Calculated properties

TiCu$_{4}$Se$_{4}$ [I$\bar{4}$2m, #121], on the lattice of Cu4TiS4 by LDA => theoretical band gap 1.16 eV; vs lab value: TiCu4Se4 (cubic, sulvanite-related 2x2x2 superstructure, F-43c): band gap 1.15 eV (film, spectroscopic ellipsometry)
Ga3In2As4Sb [R3m] by HISS => theoretical band gap 0.00 eV